First-principles data

Within DFT (PBEsol), orthorhombic NbLaO4 (Cmmm) is found to have a volume of 15 Å³ per atom. Experiment gives NbLaO4 (C2/c) a volume of 13.95 Å³/atom (diffraction). Within DFT (PBE), V6Mn7Ga13 (R-3m) is found to have a volume of 14 Å³ per atom. monoclinic PtSnS4 (P2/m) (under biaxial strain of +2% in the (001) plane) was studied in PET-OMAD-S+D3(BJ) (machine-learned potential), where its volume equals 19 Å³ per atom. rhombohedral BeB12C2 (R-3m) was studied in PET-OMAD-S (machine-learned potential), where its volume equals 7 Å³ per atom. Within PBE+D3(BJ), trigonal Hf5S2Se8 (P-3m1) (under biaxial strain of -1.5% in the (0001) plane) is found to have a volume of 23 Å³ per atom. trigonal Re2BiCsO8 (P-3m1) (under biaxial strain of -3% in the (0001) plane) was studied in PET-OMAD-S (machine-learned potential), where its volume equals 22 Å³ per atom. Within r2SCAN+SOC, tetragonal In5Sb3As2 (I-4m2) is found to have a volume of 32 Å³ per atom. Within PET-OMat-S (machine-learned potential), orthorhombic Ni2Co3Fe3 (Pmmm) (at 2 GPa) is found to have a volume of 11 Å³ per atom. Within DFT (PBEsol), cubic perovskite TiCaO3 (at 8 GPa) is found to have a volume of 11 Å³ per atom. In experiments on TiCaO3 (Pnma) at ambient pressure, the volume is 11.18 Å³/atom (298 K, diffraction). tetragonal In4PAs3 (I-42m) was studied in DFT (PBE), where its volume equals 29 Å³ per atom. orthorhombic AlGa3In2Sb6 (Pmm2) was studied in PET-MAD-S 1.6 (machine-learned potential), where its volume equals 31 Å³ per atom. Within Stillinger-Weber (force field), Hg4S2SeTe (P3m1) (P3m1 order with 10% unlike pairs) is found to have a volume of 28 Å³ per atom. CsCl-type NiSi was studied in DFT (PBE), where its volume equals 11 Å³ per atom. In the lab, NiSi (Pnma) shows a volume of 12.10 Å³/atom (diffraction). Within LDA+U, tetragonal AlLaSrO4 (I4mm) is found to have a volume of 12 Å³ per atom. trigonal Ga4Te2SeS (P3m1) (under biaxial strain of +2.4% in the (0001) plane) was studied in PBEsol+D3(BJ), where its volume equals 26 Å³ per atom. tetragonal SnPbS2 (P4mm) was studied in rev-vdW-DF2, where its volume equals 25 Å³ per atom. orthorhombic FeMg3B8 (Cmmm) (under biaxial strain of +0.5% in the (001) plane) was studied in PET-OMat-S (machine-learned potential), where its volume equals 9 Å³ per atom. Within MACE-MPA-0 (machine-learned potential), orthorhombic GaIn3PSb3 (Pmm2) is found to have a volume of 32 Å³ per atom. Within PET-OMat-S (machine-learned potential), monoclinic AlInN2 (Cm) is found to have a volume of 13 Å³ per atom. Within MACE-MPA-0 (machine-learned potential), γ-Zn3P2O8 is found to have a volume of 13 Å³ per atom. As measured, Zn3P2O8 (C2/c) has a volume of 12.80 Å³/atom (diffraction). tetragonal Ba2SeS (P4/mmm) was studied in DFT (PBE), where its volume equals 35 Å³ per atom. orthorhombic Ag7Ni (Cmmm) was studied in DFT (PBE), where its volume equals 17 Å³ per atom. wurtzite MgSe (P63mc) was studied in MACE-MPA-0+D3(BJ) (machine-learned potential), where its volume equals 26 Å³ per atom. Within r2SCAN meta-GGA, tetragonal Ga2InAsSb2 (I-4m2) (+1% [100] uniaxial strain) is found to have a volume of 29 Å³ per atom.